Benchmark for vacancy-ordered double perovskite Rb2ZrCl6

Volume: calculated: MACE-MPA-0 (machine-learned potential) 32.28 Å³/atom; BLYP 33.39 Å³/atom; PET-OMat-S (machine-learned potential) 31.7 Å³/atom; DFT-LDA 25.73 Å³/atom; HSE06 hybrid DFT 30.96 Å³/atom; MS1 31.16 Å³/atom; PET-MAD-S 1.6 (machine-learned potential) 29.67 Å³/atom; r2SCAN+rVV10 28.22 Å³/atom; r2SCAN meta-GGA 29.51 Å³/atom; GGA-PBEsol 28.64 Å³/atom; SCAN 29.01 Å³/atom; SevenNet-l3i5+D3(BJ) (machine-learned potential) 29.23 Å³/atom; GGA-PBE 31.84 Å³/atom; SevenNet-0 (machine-learned potential) 31.65 Å³/atom | measured: 29.29 Å³/atom (diffraction)
Lattice constant a: calculated: r2SCAN meta-GGA 10.19 Å; HSE06 hybrid DFT 10.37 Å; GGA-PBE 10.47 Å | measured: 10.18 Å (K2PtCl6 type)
Density: calculated: r2SCAN meta-GGA 2.96 g/cm³; r2SCAN+rVV10 3.1 g/cm³; HSE06 hybrid DFT 2.83 g/cm³; GGA-PBE 2.751 g/cm³ | measured: 2.94 g/cm³ (298 K)